Calculated properties

PBEsol+D3(BJ) gives trigonal Na2LiF3 (space group P-3m1) ((0001) in-plane biaxial strain of -2%) (remark: without LO-TO splitting) a top zone-centre optical mode of 546 cm-1.

DFT (PBEsol) predicts that orthorhombic TaW2Ti (space group Pmmm) (remark: without LO-TO splitting) has a top zone-centre optical mode of 285 cm-1.

PET-OMat-S (machine-learned potential) gives monoclinic TaMo7 (space group P2/m) (remark: without LO-TO splitting) a top zone-centre optical mode of 250 cm-1.

DFT (PBEsol) gives hexagonal MoPt (space group P-6m2) (remark: without LO-TO splitting) a top zone-centre optical mode of 218 cm-1.

PET-OMAD-S (machine-learned potential) gives Sn3C2Ge (space group P3m1) (remark: without LO-TO splitting) a top zone-centre optical mode of 621 cm-1.

SevenNet-0 (machine-learned potential) gives tetragonal KInF4 (space group I4/mcm) (remark: doubtful; without LO-TO splitting) a top zone-centre optical mode of 436 cm-1.

PBE+D3(BJ) gives orthorhombic ordered W0.5Mo0.5Se2 (space group Pmmn) (uniaxially strained by +0.5% along [010]) (remark: without LO-TO splitting) a top zone-centre optical mode of 339 cm-1.

EAM (force field) gives B2 MgAg (space group Pm-3m) ((111) in-plane biaxial strain of +0.75%) (remark: without LO-TO splitting) a top zone-centre optical mode of 240 cm-1.

DFT (PBE) predicts that cubic CaTiO3 (space group Pm-3m) (cell parameters taken from SrTiO3) (remark: without LO-TO splitting) has a top zone-centre optical mode of 513 cm-1.

MACE-MPA-0+D3(BJ) (machine-learned potential) gives tetragonal LuTaO4 (space group P-4m2) (remark: without LO-TO splitting) a top zone-centre optical mode of 676 cm-1.

As measured, Sb (R-3m) has a highest zone-centre phonon of 155.8 cm⁻¹ (single crystal, 7 K, femtosecond pump-probe reflectivity). WC predicts that rhombohedral Sb (space group R-3m) (remark: without LO-TO splitting) has a top zone-centre optical mode of 141 cm-1.

PET-OMat-S (machine-learned potential) gives orthorhombic CrNbO4 (space group Cmmm) (cell parameters taken from TiNbO4) (remark: without LO-TO splitting) a top zone-centre optical mode of 736 cm-1.

PET-OMat-S (machine-learned potential) predicts that cubic PbLi2Sn (space group Fm-3m) (remark: without LO-TO splitting) has a top zone-centre optical mode of 256 cm-1.

PET-OMat-S (machine-learned potential) predicts that Sc4Te (space group P-421c) (remark: without LO-TO splitting) has a top zone-centre optical mode of 251 cm-1.

In experiments on Ge0.25Si0.75 (diamond-type random alloy, Fd-3m), the highest zone-centre phonon is 502 cm⁻¹ (film, 300 K, Raman scattering). r2SCAN meta-GGA predicts that tetragonal ordered Ge0.25Si0.75 (space group P-4m2) ((100) in-plane biaxial strain of +2%) (remark: without LO-TO splitting) has a top zone-centre optical mode of 483 cm-1.

DFT-LDA gives a sheet of Ga2SeTe2 (on the lattice of Sb2SeTe2) (remark: without LO-TO splitting) a top zone-centre optical mode of 179 cm-1.